Computed values

compound	symmetry	system	theory	remark	maximum zone-center phonon frequency (no LO-TO splitting) [cm^-1]	experiment
Ga3PAsSb	P3m1	on the lattice of In3PAsSb	r2SCAN	without LO-TO splitting	274	-
wurtzite GaN	P63mc	+3% shear strain between [1-100] and [0001]	PET-OMat-S (machine-learned potential)	without LO-TO splitting	657	unstrained GaN (P63mc): highest zone-centre phonon = 692 cm⁻¹ (300 K, inelastic x-ray scattering)
Ga2Pt2TaSc	Pmc21	-	MACE-MPA-0 (machine-learned potential)	without LO-TO splitting	255	-
rhombohedral Sb	-	-2% uniaxial strain along [11-20]	PBEsol	without LO-TO splitting	140	Sb (R-3m): highest zone-centre phonon = 150 cm⁻¹ (at room temperature, by Raman spectroscopy, on crystalline antimony of 99.999% purity)
LiInO	P4/mmm	-2.25% biaxial strain in the (001) plane, other dimensions held	SevenNet-l3i5 (machine-learned potential)	without LO-TO splitting	476	-
YbCs3F6	Fm-3m	-	SevenNet-0 (machine-learned potential)	without LO-TO splitting	375	-
PbTa3S6	P63/mcm	-	MACE-MPA-0 (machine-learned potential)	without LO-TO splitting	358	-
GaAl2P3	Imm2	-	GFN1-xTB (tight binding)	without LO-TO splitting	386	-
TiCa2SiO6	P4/mmm	-	PBE	without LO-TO splitting	842	-
TiHfCs4Cl12	R-3m	-	PET-OMat-S (machine-learned potential)	without LO-TO splitting	338	-
Al2AsP	P3m1	+3% biaxial strain in the (10-10) plane, other dimensions held	GFN1-xTB (tight binding)	without LO-TO splitting	350	-
Sc2Ru3Fe3C2	P-4m2	-	PBE	without LO-TO splitting	705	-
SrH2	Fm-3m	-	r2SCAN	without LO-TO splitting	884	-
Sb5As3	Cm	-	PET-MAD-S 1.6 (machine-learned potential)	doubtful: it relaxed to a cell whose proportions differ from the given one's by over 8%; without LO-TO splitting	217	-
γ-GaSe	R3m	-3% biaxial strain in the (0001) plane	PBE+D3(BJ)	without LO-TO splitting	314	unstrained GaSe (γ, R3m): highest zone-centre phonon = 307.4 cm⁻¹ (single crystal, 298 K, A1 mode, Raman scattering)
ZrSi5N8	R-3m	-	PBEsol	without LO-TO splitting	926	-
ferruccite (NaBF4)	Cmcm	+1.2% shear strain between [010] and [001]	PBEsol	without LO-TO splitting	1086	-
GeSi2N4	Imma	-	PBE	without LO-TO splitting	882	-
Nb2S3Te	Pmn21	-	PBE+D3(BJ)	without LO-TO splitting	388	-
HfAl2BaO6	R32	-	PBEsol	without LO-TO splitting	751	-
Ge5Si3	P3m1	-	GFN1-xTB (tight binding)	without LO-TO splitting	427	-
ZnMgSe2	P3m1	+0.75% uniaxial strain along [11-20]	PBE	without LO-TO splitting	281	-
PdWGe	P4/nmm	-	PET-OMAD-S (machine-learned potential)	without LO-TO splitting	234	-
Ca3CTe	Pm-3m	-	LDA	without LO-TO splitting	373	-